At the HSEsol level, Ca3La3AlGa2Si3 [C2] shows a cell volume per atom of 26 A^3/atom. According to r2SCAN, BaCl$_{4}$ [P-1] has a cell volume per atom of 29 A^3/atom. At the HSE06 level, AlO$_{2}$PS$_{2}$ [P1] shows a calculated E$_{gap}$ of 4.7 eV. According to HSE06, Ge$_{2}$LaO$_{8}$Ta [I-4] (remark: doubtful: it includes the strain energy of another functional's geometry) has a formation energy of -2.4 eV/atom. According to AM05, AlCsF$_{6}$Sn [P1] (remark: doubtful: it includes the strain energy of another functional's geometry) has a formation energy of -2.9 eV/atom. At the WC level, WFe3Si2 [P4/mmm] (+1.5% uniaxial strain along [100]) shows a near-Fermi-level density of states (DOS, window half-width ≈ 0.2 eV) of 0.523 states/eV per atom. According to r2SCAN, Bi$_{2}$O$_{2}$Te (bismuth oxytelluride) [I4/mmm] (biaxially strained by +0.8% in the (110) plane) has a cell parameter a of 3.995 Å, a lattice constant c of 12.89 Å, a ρ$_{calc}$ of 9.320 g/cm³, a mean nearest-neighbour distance of 2.565 Å, a shortest center-to-vertex distance in the O coordination polyhedron of 2.345 Å and a maximum first-shell bond length around oxygen of 2.345 Å. Measurements on unstrained Bi2O2Te (tetragonal layered, I4/mmm) find a = 3.98, c = 12.7 Å. According to LDA, Pb3Sn3Se2S4 [P1] (remark: doubtful: it includes the strain energy of another functional's geometry) has a formation energy referenced to the R3m phases of PbSnSe$_{2}$ and PbSnS$_{2}$ of 4.732 meV atom⁻¹. According to AM05, KSbTe2 [C2/c] has a calculated E$_{gap}$ of 0.9 eV. According to r2SCAN, Ba$_{4}$O$_{8}$Sr$_{2}$Zr [I4/mmm] has a cell volume per atom of 20 A^3/atom. According to PET-OMat-S (machine-learned potential), CaINSr [P-6m2] (remark: without LO-TO splitting) has a top zone-centre optical mode of 420 1/cm. According to MACE-MPA-0+D3(BJ) (machine-learned potential), InS$_{4}$Sb [P2/m] ([010] axis strained by -1.5%, remaining dimensions unchanged) (remark: doubtful: it relaxed to a cell whose proportions differ from the given one's by over 8%; without LO-TO splitting) has a top zone-centre optical mode of 311 1/cm. At the PBEsol level, Co$_{2}$HfSi$_{2}$ [I4/mmm] shows a phonon-limited basal-plane resistivity at 300 K of 18.55 μΩ cm, a phonon-limited resistivity along the c axis at 300 K of 7.603 μΩ cm, an electron-phonon interaction constant lambda of 0.217 and a mean free path of electrons at 300 K of 10.43 nm. At the HSE06 level, Nb$_{2}$Os [P-3m1] shows a bulk modulus K of 265 GPa. According to HSE06+D3, AgCNO [P2$_{1}$/m] (biaxially strained by -1% in the (001) plane) (remark: without LO-TO splitting) has a top zone-centre optical mode of 2309 1/cm. As measured, unstrained AgCNO (P21/m) has a highest zone-centre phonon of 2152 cm⁻¹ (powder, FT-IR absorption). According to r2SCAN, AlBaGa$_{2}$Si [I4mm] has a near-Fermi-level density of states (DOS, window half-width ≈ 0.4 eV) of 0.253 states/eV per atom, a highest Gamma-point phonon wavenumber of the calculated cell of 350.6 1/cm and a formation energy referenced to the I4mm phases of BaGa$_{3}$Si and BaAl$_{3}$Si of 0.315 meV atom⁻¹. At the HSE06 level, ordered Cs$_{1.5}$Li$_{1.5}$Bi [R-3m] shows a cell volume per atom of 42 A^3/atom. According to r2SCAN, Cd$_{7}$Se$_{5}$Te$_{2}$ [R-3m] has a cell volume per atom of 24 A^3/atom. According to MACE-MPA-0 (machine-learned potential), AgHfPt [I4mm] (remark: without LO-TO splitting) has a top zone-centre optical mode of 177 1/cm. At the HSE12s level, FeNbTi$_{2}$V$_{2}$ [C2/m] (biaxially strained by -4.5% in the (100) plane) (remark: without LO-TO splitting) shows a top zone-centre optical mode of 426 1/cm. At the r2SCAN0 level, MgGeS2 [P63mc] (on the lattice of MgSnS2) shows a calculated minimum direct band gap of 3.462 eV. According to HSE06, As$_{4}$Ge$_{2}$K$_{3}$Rb [Cm] has a cell volume per atom of 32 A^3/atom. At the r2SCAN level, NaLa2TaO6 [P21/c] (-2.4% biaxial strain in the (010) plane, other dimensions held) shows a mean nearest-neighbour distance of 2.078 Å, a shortest center-to-vertex distance in the Na coordination polyhedron of 2.232 Å and a maximum first-shell bond length around sodium of 2.304 Å. According to HISS, Cr3Si-type Mo$_{3}$Sn (-3% equibiaxial strain in (001), other strain components zero) has a lowest zone-center optical phonon frequency (negative if imaginary) of 120.4 1/cm. At the HSE06+D3(BJ) level, S$_{5}$SeSn$_{3}$ [P3m1] (biaxially strained by -0.75% in the (0001) plane) (remark: without LO-TO splitting) shows a top zone-centre optical mode of 377 1/cm. According to GFN1-xTB (tight binding), Al$_{4}$AsIn$_{3}$P$_{6}$ [R3m] has a cell volume per atom of 24 A^3/atom. According to r2SCAN, Tl2BaPtO4 [I-4m2] has a lowest zone-center optical phonon frequency (negative if imaginary) of -110.4 1/cm. At the r2SCAN level, CuGe$_{2}$Sb$_{3}$ [Imm2] shows a formation energy of 0.1 eV/atom. According to PBEsol, La$_{2}$PdPt [Fm-3m] (remark: without LO-TO splitting) has a top zone-centre optical mode of 105 1/cm. According to RS-DDH, Y2Sc2GaN5 [Immm] has a calculated minimum direct band gap of 1.625 eV. According to vdW-DF-cx, CaF$_{6}$InNa [P3] has a formation energy of -3.4 eV/atom. At the LDA level, Ag$_{2}$BiBr$_{6}$Na [R3] shows a formation energy of -1.0 eV/atom.